Computed values

Calculations on SnSi3O8 [Cmmm] with DFT-PBEsol yield a volume per atom of 8.9 Å³ per atom. In the lab, Se (P3221) shows a volume of 26.10 Å³/atom (diffraction). With PBE+D3(BJ), we obtain for trigonal Se a volume per atom of 24.2 Å³ per atom. With DFT-PBEsol, we obtain for tetragonal Co2NiAl [I4/mmm, #139] a volume per atom of 10.9 Å³ per atom. Calculations on hexagonal CrNb3S6 [P6322, #182] (under biaxial strain of +1% in the (10-10) plane) with DFT-PBEsol yield a volume per atom of 17.0 Å³ per atom. With DFT-PBEsol, we obtain for Hf2TiVO8 [P2] (+2.4% uniaxial strain along [010]) a volume per atom of 12.4 Å³ per atom. With SevenNet-0 (machine-learned potential), we obtain for monoclinic LuAg2FeO4 [C2/m, #12] a volume per atom of 14.4 Å³ per atom. With PET-OMat-S (machine-learned potential), we obtain for cubic FeGa4 [Im-3m, #229] a volume per atom of 17.3 Å³ per atom. With PW91, we obtain for hexagonal NbMoN2 [P-6, #174] a volume per atom of 11.3 Å³ per atom. Calculations on Ge3Si [P3m1] with DFT-PBE yield a volume per atom of 23.0 Å³ per atom. With PET-MAD-S 1.6 (machine-learned potential), we obtain for orthorhombic GeSi3C3Sn [Pmm2, #25] (-1.5% strain applied along the [100] axis) a volume per atom of 13.4 Å³ per atom. With DFT-r2SCAN, we obtain for tetragonal LaIrGe3 [I4mm, #107] a volume per atom of 20.0 Å³ per atom. Calculations on orthorhombic AuAgAl4 [Cccm, #66] with PET-OMat-S (machine-learned potential) yield a volume per atom of 17.8 Å³ per atom. As measured, unstrained Bi2Te3 (R-3m) has a volume of 33.87 Å³/atom (diffraction). Calculations on Bi2Te3 [R-3m] (+1% biaxial strain in the (0001) plane) with GFN1-xTB (tight binding) yield a volume per atom of 30.4 Å³ per atom. Calculations on rhombohedral MnSnTe3 [R3, #146] with MACE-MPA-0 (machine-learned potential) (remark: doubtful: it relaxed to a cell whose proportions differ from the given one's by over 8%) yield a volume per atom of 30.6 Å³ per atom. In the lab, HFeO2 (Cmc21) shows a volume of 9.31 Å³/atom (diffraction). With PET-OMat-S (machine-learned potential), we obtain for HFeO2 [Cmcm] a volume per atom of 9.1 Å³ per atom. Calculations on tetragonal EuCo2As2 [I4/mmm, #139] with MACE-MPA-0 (machine-learned potential) (remark: doubtful: it relaxed to a cell whose proportions differ from the given one's by over 8%) yield a volume per atom of 17.7 Å³ per atom.